Calculated properties

Task: estimate the r2SCAN+U result for CoLu₂O₆Tc [P2₁/m].
Answer: largest atomic moment 2.54 μB, magnetisation 0.00 T and lead of parallel spins over the best other order -46 meV per magnetic atom

Task: estimate the r2SCAN meta-GGA result for CFe₂₄Lu₂ [P4/mmm].
Answer: largest atomic moment 2.91 μB, magnetisation 2.05 T, size of the spin polarisation at Fermi level 32 % and lead of parallel spins over the best other order 130 meV per magnetic atom

Task: estimate the HSE06 hybrid DFT result for CsLaO₂ [P6₃/mmc].
Answer: magnetic moment 0.00 μB/atom

In the lab, K2O (Fm-3m) shows a volume of 22.22 Å³/atom (diffraction).
Task: estimate the GGA-PBE result for antifluorite potassium monoxide [Fm3̄m].
Answer: volume 22.6 Å³/atom

Task: estimate the r2SCAN meta-GGA result for CaRhY [Pnma].
Answer: formation energy -0.53 eV/atom

Q: What does r2SCAN meta-GGA give for Cu₂GdRb₃S₄ [R3̄m]?
A: The largest atomic moment is 6.97 μB, the magnetisation is 0.00 T and the lead of parallel spins over the best other order is -2 meV per magnetic atom.

Q: What does r2SCAN meta-GGA give for TiCuSn [P63/mmc]?
A: The formation energy is -0.23 eV/atom.

As measured, MnMoO4 (α, C2/m) has a density of 4.05 g/cm³ (297 K, pycnometry).
Q: What does GGA-PBE give for wolframite-type manganese molybdate?
A: The density is 5.25 g/cm³, the energy above competing phases is 6 meV/atom and the cohesive energy is 5.62 eV/atom.

Q: What does r2SCAN+rVV10 give for BaHgO₂ [P6₃/mmc]?
A: The calculated band gap is 2.84 eV.

Task: estimate the PBEsol+DMFT at 600 K result for brannerite-type MnV2O6 [C2/m] (double counting: following, kelvin: 600).
Answer: magnetic ions' share of the states at the poorer edge of the gap by DMFT, taken as 0 if there is no gap or a wide band sets it 1 %

Q: What does r2SCAN+D4 give for (SOF3)(BF4) [R3m]?
A: The magnetic moment is 0.00 μB/atom.

Q: What does HSE06 hybrid DFT give for ordered CsSn₀.₅Ge₀.₅Cl₃ [Fm3̄m]?
A: The calculated least direct gap is 1.48 eV, the density is 3.43 g/cm³ and the energy above competing phases is 37 meV/atom.

Task: estimate the r2SCAN with spin-orbit coupling, self-consistent result for FeMnTa₂ [P4/mmm].
Answer: self-consistent anisotropy constant K in r2SCAN 4.53 MJ/m³ and self-consistent anisotropy energy per magnetic atom in r2SCAN 1.606 meV

Task: estimate the r2SCAN meta-GGA result for Fe₅Mn₃Sc₂Ti₂ [P6̄m2].
Answer: formation energy -0.13 eV/atom

Q: What does r2SCAN meta-GGA give for AgPdF3 [Imma]?
A: The largest atomic moment is 1.29 μB, the magnetisation is 0.00 T and the lead of parallel spins over the best other order is -193 meV per magnetic atom.

Q: What does r2SCAN+rVV10 give for Pb3H2S3Br2 [Cm]?
A: The density is 5.64 g/cm³, the energy above competing phases is 35 meV/atom and the cohesive energy is 3.22 eV/atom.